Computed values

## KMgAuTe2 (space group Cmme)
r2SCAN+rVV10 shifted to the HSE06 gap results
RI (long-wavelength limit): 2.45
electronic dielectric constant: 5.99
optical constant n at 589 nm: 2.65
birefringence in the long-wavelength limit: 0.157
double refraction for 589 nm light: 0.172
direct-transition absorption onset at α = 1 × 10⁴ cm⁻¹: 2.96 eV

## HKO5Si2 (space group Pnma, orthorhombic)
r2SCAN shifted to the HSE06 gap results
RI (long-wavelength limit): 1.51
electronic dielectric constant: 2.28
optical constant n at 589 nm: 1.52
birefringence in the long-wavelength limit: 0.037
double refraction for 589 nm light: 0.038
Abbe value: 83
experiment: HKO5Si2 (phase not stated): refractive index 1.48

## CaFe2HO9P2 (space group Pbam, orthorhombic)
r2SCAN+U shifted to the HSE06 gap results
RI (long-wavelength limit): 1.82
electronic dielectric constant: 3.32
optical constant n at 589 nm: 1.90
birefringence in the long-wavelength limit: 0.033
double refraction for 589 nm light: 0.096
direct-transition absorption onset at α = 1 × 10⁴ cm⁻¹: 2.59 eV

## CsLa2AgS4 (space group Cmcm)
r2SCAN+rVV10 shifted to the HSE06 gap results
RI (long-wavelength limit): 2.33
electronic dielectric constant: 5.42
optical constant n at 589 nm: 2.47
birefringence in the long-wavelength limit: 0.071
double refraction for 589 nm light: 0.093
direct-transition absorption onset at α = 1 × 10⁴ cm⁻¹: 3.39 eV

## Ca2SrTe3 (space group Immm, orthorhombic)
r2SCAN+rVV10 shifted to the HSE06 gap results
RI (long-wavelength limit): 2.39
electronic dielectric constant: 5.72
optical constant n at 589 nm: 2.57
birefringence in the long-wavelength limit: 0.002
double refraction for 589 nm light: 0.003
direct-transition absorption onset at α = 1 × 10⁴ cm⁻¹: 3.30 eV

## O6OsSrTi (space group C2, monoclinic)
r2SCAN shifted to the HSE06 gap results
RI (long-wavelength limit): 2.23
electronic dielectric constant: 4.98
optical constant n at 589 nm: 2.25
birefringence in the long-wavelength limit: 0.244
double refraction for 589 nm light: 0.293
direct-transition absorption onset at α = 1 × 10⁴ cm⁻¹: 1.82 eV

## O4Sr5 (space group I4/m, tetragonal)
r2SCAN shifted to the HSE06 gap results
RI (long-wavelength limit): 2.30
electronic dielectric constant: 5.31
optical constant n at 589 nm: 2.74
birefringence in the long-wavelength limit: 0.171
double refraction for 589 nm light: 1.892
direct-transition absorption onset at α = 1 × 10⁴ cm⁻¹: 1.46 eV

## CuF5Na (space group C2/c, monoclinic)
r2SCAN shifted to the HSE06 gap results
RI (long-wavelength limit): 2.13
electronic dielectric constant: 4.53
optical constant n at 589 nm: 2.75
birefringence in the long-wavelength limit: 0.773
double refraction for 589 nm light: 1.898
direct-transition absorption onset at α = 1 × 10⁴ cm⁻¹: 2.50 eV

## BaH2I (space group Fmmm)
r2SCAN+rVV10 shifted to the HSE06 gap results
RI (long-wavelength limit): 1.92
electronic dielectric constant: 3.68
optical constant n at 589 nm: 1.98
birefringence in the long-wavelength limit: 0.064
double refraction for 589 nm light: 0.065
Abbe value: 22

## AcB2LaO6 (space group C2/c, monoclinic)
r2SCAN shifted to the HSE06 gap results
RI (long-wavelength limit): 1.79
electronic dielectric constant: 3.20
optical constant n at 589 nm: 1.81
birefringence in the long-wavelength limit: 0.068
double refraction for 589 nm light: 0.071
Abbe value: 59

## Ag2K2PaSe4 (space group C2/m, monoclinic)
r2SCAN+rVV10 shifted to the HSE06 gap results
RI (long-wavelength limit): 2.34
electronic dielectric constant: 5.50
optical constant n at 589 nm: 2.48
birefringence in the long-wavelength limit: 0.140
double refraction for 589 nm light: 0.181
direct-transition absorption onset at α = 1 × 10⁴ cm⁻¹: 2.22 eV

## barium gadolinium fluoride (space group C2/c, monoclinic)
r2SCAN shifted to the HSE06 gap results
RI (long-wavelength limit): 1.53
electronic dielectric constant: 2.35
optical constant n at 589 nm: 1.54
birefringence in the long-wavelength limit: 0.016
double refraction for 589 nm light: 0.016
Abbe value: 110

## Ca2K3PaS6 (space group C2/m, monoclinic)
r2SCAN+rVV10 shifted to the HSE06 gap results
RI (long-wavelength limit): 2.08
electronic dielectric constant: 4.32
optical constant n at 589 nm: 2.17
birefringence in the long-wavelength limit: 0.065
double refraction for 589 nm light: 0.082
Abbe value: 16

## Ge4N6Sr11 (space group P4/nbm, tetragonal)
r2SCAN shifted to the HSE06 gap results
RI (long-wavelength limit): 3.31
electronic dielectric constant: 11.0
optical constant n at 589 nm: 2.57
birefringence in the long-wavelength limit: 0.050
double refraction for 589 nm light: 0.175
direct-transition absorption onset at α = 1 × 10⁴ cm⁻¹: 0.75 eV

## cadmium telluride (space group R-3m, rhombohedral)
r2SCAN+rVV10 shifted to the HSE06 gap results
RI (long-wavelength limit): 2.61
electronic dielectric constant: 6.81
optical constant n at 589 nm: 3.01
birefringence in the long-wavelength limit: 0.049
double refraction for 589 nm light: 0.063
direct-transition absorption onset at α = 1 × 10⁴ cm⁻¹: 2.27 eV
experiment: CdTe (F-43m): refractive index 2.74 (at 1550 nm), electronic permittivity 7.21

## Au3K2RbSb2 (space group R-3m, rhombohedral)
r2SCAN+rVV10 shifted to the HSE06 gap results
RI (long-wavelength limit): 3.15
electronic dielectric constant: 9.95
optical constant n at 589 nm: 4.53
birefringence in the long-wavelength limit: 0.013
double refraction for 589 nm light: 0.031
direct-transition absorption onset at α = 1 × 10⁴ cm⁻¹: 1.50 eV

## Ca6Ge2NF (space group Fm-3m)
r2SCAN shifted to the HSE06 gap results
RI (long-wavelength limit): 3.56
electronic dielectric constant: 12.7
optical constant n at 589 nm: 3.50
direct-transition absorption onset at α = 1 × 10⁴ cm⁻¹: 0.70 eV
calculated absorption edge offset above Eg: 0.00 eV
direct-transition absorption onset at α = 10 × 10⁴ cm⁻¹: 1.28 eV

## B3H12La (space group Fm-3c, cubic)
r2SCAN shifted to the HSE06 gap results
RI (long-wavelength limit): 1.57
electronic dielectric constant: 2.48
optical constant n at 589 nm: 1.60
Abbe value: 34
direct-transition absorption onset at α = 1 × 10⁴ cm⁻¹: 6.08 eV
calculated absorption edge offset above Eg: 0.00 eV

## Ca2MoO6Sn (space group P21/c, monoclinic)
r2SCAN shifted to the HSE06 gap results
RI (long-wavelength limit): 2.16
electronic dielectric constant: 4.65
optical constant n at 589 nm: 2.17
birefringence in the long-wavelength limit: 0.063
double refraction for 589 nm light: 1.000
direct-transition absorption onset at α = 1 × 10⁴ cm⁻¹: 1.86 eV

## TlBa2BiO6 (space group C2/m)
r2SCAN shifted to the HSE06 gap results
RI (long-wavelength limit): 2.56
electronic dielectric constant: 6.53
optical constant n at 589 nm: 2.37
birefringence in the long-wavelength limit: 0.061
double refraction for 589 nm light: 0.080
direct-transition absorption onset at α = 1 × 10⁴ cm⁻¹: 1.16 eV

## BaF7W (space group P21/m, monoclinic)
r2SCAN+U shifted to the HSE06 gap results
RI (long-wavelength limit): 1.63
electronic dielectric constant: 2.66
optical constant n at 589 nm: 1.64
birefringence in the long-wavelength limit: 0.019
double refraction for 589 nm light: 0.037
direct-transition absorption onset at α = 1 × 10⁴ cm⁻¹: 5.14 eV

## Bi2NaO6Rh (space group R3, rhombohedral)
r2SCAN shifted to the HSE06 gap results
RI (long-wavelength limit): 3.29
electronic dielectric constant: 10.9
optical constant n at 589 nm: 1.79
birefringence in the long-wavelength limit: 0.687
double refraction for 589 nm light: 0.016
direct-transition absorption onset at α = 1 × 10⁴ cm⁻¹: 1.17 eV

## silica (space group Imma, orthorhombic)
r2SCAN shifted to the HSE06 gap results
RI (long-wavelength limit): 1.38
electronic dielectric constant: 1.89
optical constant n at 589 nm: 1.38
birefringence in the long-wavelength limit: 0.001
double refraction for 589 nm light: 0.001
Abbe value: 87
experiment: SiO2 (amorphous): electronic permittivity 2.25; SiO2 (quartz (amethyst), P3121): size of the birefringence 0.009 (single crystal); SiO2 (quartz, P3121): refractive index 1.553 (at 589.3 nm, 293 K)

## NaCmCl4 (space group P-1, triclinic)
r2SCAN+rVV10 shifted to the HSE06 gap results
RI (long-wavelength limit): 1.76
electronic dielectric constant: 3.09
optical constant n at 589 nm: 1.78
birefringence in the long-wavelength limit: 0.027
double refraction for 589 nm light: 0.029
Abbe value: 48

## CdCl8Cs3Na3 (space group R-3m, rhombohedral)
r2SCAN+rVV10 shifted to the HSE06 gap results
RI (long-wavelength limit): 1.62
electronic dielectric constant: 2.63
optical constant n at 589 nm: 1.64
birefringence in the long-wavelength limit: 0.013
double refraction for 589 nm light: 0.014
Abbe value: 45

## AgCaO9P3 (space group P-1, triclinic)
r2SCAN shifted to the HSE06 gap results
RI (long-wavelength limit): 1.64
electronic dielectric constant: 2.70
optical constant n at 589 nm: 1.66
birefringence in the long-wavelength limit: 0.025
double refraction for 589 nm light: 0.026
Abbe value: 72

## Ca3Fe2Si4O14 (space group C2/c)
r2SCAN+U shifted to the HSE06 gap results
RI (long-wavelength limit): 1.78
electronic dielectric constant: 3.16
optical constant n at 589 nm: 1.82
birefringence in the long-wavelength limit: 0.069
double refraction for 589 nm light: 0.092
Abbe value: 24

## Pa2PbPd2S6 (space group P-1, triclinic)
r2SCAN shifted to the HSE06 gap results
RI (long-wavelength limit): 3.25
electronic dielectric constant: 10.5
optical constant n at 589 nm: 3.70
birefringence in the long-wavelength limit: 0.224
double refraction for 589 nm light: 0.524
direct-transition absorption onset at α = 1 × 10⁴ cm⁻¹: 1.66 eV

## Y3NCl6 (space group P-1)
r2SCAN shifted to the HSE06 gap results
RI (long-wavelength limit): 1.92
electronic dielectric constant: 3.68
optical constant n at 589 nm: 1.96
birefringence in the long-wavelength limit: 0.033
double refraction for 589 nm light: 0.036
Abbe value: 32

## F6GaHg (space group P-1, triclinic)
r2SCAN shifted to the HSE06 gap results
RI (long-wavelength limit): 1.90
electronic dielectric constant: 3.60
optical constant n at 589 nm: 2.18
birefringence in the long-wavelength limit: 0.526
double refraction for 589 nm light: 1.123
direct-transition absorption onset at α = 1 × 10⁴ cm⁻¹: 1.90 eV

## Bi2K2S6Sn (space group C2/m, monoclinic)
r2SCAN+rVV10 shifted to the HSE06 gap results
RI (long-wavelength limit): 2.60
electronic dielectric constant: 6.78
optical constant n at 589 nm: 2.86
birefringence in the long-wavelength limit: 0.295
double refraction for 589 nm light: 0.425
direct-transition absorption onset at α = 1 × 10⁴ cm⁻¹: 2.37 eV

## iridium tetrafluoride (space group Fdd2, orthorhombic)
r2SCAN shifted to the HSE06 gap results
RI (long-wavelength limit): 2.05
electronic dielectric constant: 4.18
optical constant n at 589 nm: 2.50
birefringence in the long-wavelength limit: 0.252
double refraction for 589 nm light: 0.887
direct-transition absorption onset at α = 1 × 10⁴ cm⁻¹: 1.92 eV